We ran GGA-PBEsol on MoW [R-3m] (at 12 GPa) and found that its change in volume is -3.883 %. We ran PET-MAD-S 1.6 (machine-learned potential) on CoCu5Sn2 [Pmm2] and found that its volume is 13.6 Å³ per atom. We ran GGA-PBEsol on PRh2 [Fm-3m] and found that its volume is 13.7 Å³ per atom. Experimentally, it has a volume of 13.90 Å³/atom (diffraction). When CuGaSe2 [Pmn21] ((100) biaxial strain, ε = +2%) is calculated with LDA, the density of states within about 0.2 eV of the Fermi level is 0.065 states/eV per atom, the energy relative to the unstrained cell is 6.477 meV/atom and the mean in-plane stress, positive in tension is 2.426 GPa. When L12 PtNi3 [Pm-3m] is calculated with GGA-PBE, the density is 12.63 g/cm³, the mean distance to the nearest neighbour is 2.584 Å, the lattice constant a is 3.654 Å and the mean distance from the Ni site to its 12 nearest neighbours is 2.584 Å. In experiments on PtNi3 (Pm-3m), a = 3.67 Å (cP4). When BiGeSb3Te7 [P3m1] is calculated with LDA, the calculated smallest direct gap is 0.180 eV. When AsGaIn3P3 [Pmm2] is calculated with PET-OMat-S (machine-learned potential), the volume is 25.8 Å³ per atom. When Al2GaInP4 [R3m] ((10-10) biaxial strain, ε = -0.75%) is calculated with PBE+D3, the calculated band gap is 1.19 eV. We ran AM05 on B6P [R-3m] (at 3 GPa) and found that its lowest optical phonon at the zone centre (negative if imaginary) is 324.6 cm⁻¹. We ran LDA on zinc-blende ZnS [F-43m] and found that its volume is 19.0 Å³ per atom. Experiment gives ZnS (F-43m) a volume of 19.78 Å³/atom (diffraction). When MgO2Zn [Pm] ((010) biaxial strain, ε = -1%) is calculated with rigid-ion Morse (force field), the volume is 11.8 Å³ per atom. When Nb4AsP3 [C2] is calculated with r²SCAN, the density of states within about 0.4 eV of the Fermi level is 0.241 states/eV per atom. We ran CHGNet 0.3.0 (machine-learned potential) on Al2O3 [R-3] and found that its elastic constant C44 is 70.44 GPa, its Poisson's ratio (Hill average) is 0.253, its longitudinal speed of sound in a polycrystal is 8.945 km/s, its transverse speed of sound in a polycrystal is 5.145 km/s and its elastic Debye temperature is 811.7 K. In the lab, Al2O3 (R-3c) shows a longitudinal speed of sound of 10700 m/s, or 10.7 km/s (ceramic, 293 K, 99.8% Al2O3, 0.2% MgO, 96% dense). In the lab, Al2O3 (phase not stated) shows a Poisson's ratio of 0.26 (293 K). In the lab, Al2O3 (α, R-3c) shows a transverse speed of sound of 6.43 km/s (isotropic average) and a Debye temperature of 1035 K (low-temperature limit). We ran PBE+D3(BJ) on MoSSe [P-6m2] and found that its density is 6.217 g/cm³, its mean distance to the nearest neighbour is 2.464 Å, its lattice constant a is 3.210 Å, its lattice constant c is 12.39 Å and its mean distance from the Mo site to its 6 nearest neighbours is 2.464 Å. When PtSeTe [P3m1] is calculated with r2SCAN+rVV10, the density of states within about 0.2 eV of the Fermi level is 0.297 states/eV per atom and the mean Fermi velocity is 5.259 10⁵ m/s. We ran SevenNet-l3i5 (machine-learned potential) on CuF4Tl [R-3m] and found that its elastic constant C44 is 28.90 GPa, its Poisson's ratio (Hill average) is 0.414, its longitudinal speed of sound in a polycrystal is 3.428 km/s, its transverse speed of sound in a polycrystal is 1.313 km/s and its elastic Debye temperature is 184.3 K.